First-principles data

[GGA-PBE] copper antimony disulphide (CuSbS2) (Pmn21, #31), (100)-oriented surface, 5.8 Å film (remark: doubtful): near-Fermi-level density of states (DOS, window half-width ≈ 0.2 eV) = 0.242 states/eV per atom
[optB88-vdW] LiAgCl2 (Pmn21), neutral H interstitial, under +0.5% of biaxial strain in the (001) plane, 32-atom cell: total magnetic moment per cell = 1 Bohr magnetons, largest single-site spin moment (m_max) = 0.188 Bohr magnetons
[GGA-PBE] (11-20) Ag1 Br1 Cl1 Na1 surface (R3m, #160), 8.3 Å film: nearest-neighbor distance averaged over all atoms = 2.676 Å, slab thickness between the outermost nuclei = 6.936 Å, min. internuclear distance = 2.578 Å
[BLYP] As3 Ge2 P1 Zn2 (C2, #5): average volume per atom = 25 Å³/atom
[r2SCAN+D3(BJ)] Ga2 S1 Te1 (R3m, #160), 2D sheet, 4 layers: nearest-neighbor distance averaged over all atoms = 2.461 Å, thickness t measured between outermost atomic centres = 28.81 Å, mean interlayer d-spacing = 8.033 Å
[GGA-PBE] TaMoN2 (tantalum molybdenum nitride) (P63/mmc, #194), C_N, 1 in 16 (remark: doubtful: the cells may differ in a second way, such as a distortion that only some of them made, so their differences needn't come from the stated change): near-Fermi-level density of states (DOS, window half-width ≈ 0.4 eV) = 0.261 states/eV per atom
[GGA-PBEsol] Cd1 Hg1 S1 Se1 (R3m, #160): average volume per atom = 27 Å³/atom
[GGA-PBEsol] ZrSb (P213), (001) surface, 8.4 Å film: E_surf = 1.3 J m⁻²
[GGA-PBE] Nb3WSi8 (niobium tungsten silicide) (Immm, #71), neutral v_Si (site 3 of 3), 36-atom cell: mean outward displacement of first-shell atoms from the defect site = 0.020 Å, largest atomic shift in the host crystal = 0.088 Å
[GGA-PBEsol] tistarite (dititanium trioxide), (0001)-oriented surface, 6.9 Å film: E_surf = 1.8 J m⁻²
[LDA] GeSc2TeS3 (Imm2): average volume per atom = 21 Å³/atom
[PBE+D3(BJ)] (11-20) CuPt-ordered GaAlAs2 surface, 6.0 Å film (remark: doubtful: it includes the strain energy of another functional's geometry): E_surf = 0.9 J m⁻²
[revPBE] InSn intermetallic (P63/mmc, #194) (remark: doubtful): near-Fermi-level density of states (DOS, window half-width ≈ 0.2 eV) = 0.583 states/eV per atom, mean magnitude of the group velocity on the Fermi surface = 10.32 10⁵ m/s
[HSE06] In2Al3P5 (indium aluminum phosphide) (Imm2, #44), (100)-oriented surface, 8.0 Å film: computed band-gap energy = 2.2 eV
[PET-OMat-S (machine-learned potential)] cobalt distannide (CoSn2) (I4/mcm, #140), neutral v_Sn, 24-atom cell, Sn-rich: E_f = 1.2 eV
[GGA-PBEsol] GaAl6P7 (gallium aluminum phosphide) (Cm, #8), Hg_Al (site 3 of 6), 1 in 18: energy of substitution = 2.3 eV
[HSE06@PBE] ZnCl2 (Pna21), (100) surface, 6.4 Å film: electron affinity (EA) = 2.6 eV
[PBE+D3(BJ)] Al2Ga4Se3S3 (Cm): average volume per atom = 23 Å³/atom
[GGA-PBE] L12 Fe3Pd: average volume per atom = 13 Å³/atom; vs lab value: volume = 13.91 Å³/atom (diffraction)
[GGA-PBEsol] (11-20) Ge2 Si1 Sn1 surface (P3m1, #156), 8.2 Å film, hydrogen-capped: ionization energy = 4.7 eV
[GGA-PBE] (010) orthorhombic calcium dichloride surface (Pnnm, #58), 9.7 Å film: electron affinity (EA) = 2.6 eV
[r²SCAN] yttrium orthochromite (YCrO3) (Pnma, #62) (remark: not the ground state): net magnetic moment μ = 0.6 μB/atom
[HSE06@PBE] MgCd5S3Se3 (P3m1): computed largest eigenvalue gap in the neighborhood of the Fermi level = 1.636 eV, computed energy separation between the highest filled and lowest empty states = 1.636 eV
[MACE-MPA-0 (machine-learned potential)] MoAu intermetallic (R-3m, #166): average volume per atom = 17 Å³/atom
[SCAN] Ge2 S5 Se3 Sn2, 2D sheet (remark: doubtful): electron affinity (EA) = 5.7 eV
[SevenNet-0 (machine-learned potential)] ScInGa2O6 (P-3m1): G_Hill = 70.43 GPa, polycrystalline Young's modulus (Hill) = 185.4 GPa, elastic stiffness c11 = 253.1 GPa, elastic stiffness c12 = 133.4 GPa, elastic stiffness c13 = 123.8 GPa, elastic stiffness c33 = 246.7 GPa
[GGA-PBEsol] FeCoB2 (I-4m2), (100) surface, 5.8 Å film: E_surf = 3.6 J m⁻²
[r²SCAN] SnSi3SSe7 (P1): formation energy = -0.5 eV atom⁻¹
[rSCAN] S1 Se1 W1, neutral S_Se in a sheet, 36-atom cell: computed largest eigenvalue gap in the neighborhood of the Fermi level = 1.930 eV, computed energy separation between the highest filled and lowest empty states = 1.930 eV
[LDA] AgAl4 intermetallic (C2/m, #12), (100)-oriented surface, 12.3 Å film: E_vac − EF = 4.3 eV
[GGA-PBEsol] KSbO3 (R-3), (10-11) surface, 9.1 Å film: E_surf = 0.7 J m⁻²
[GGA-PBE] orthorhombic Sr2Si (Pnma), (010) surface, 7.7 Å film: E_vac − EF = 2.7 eV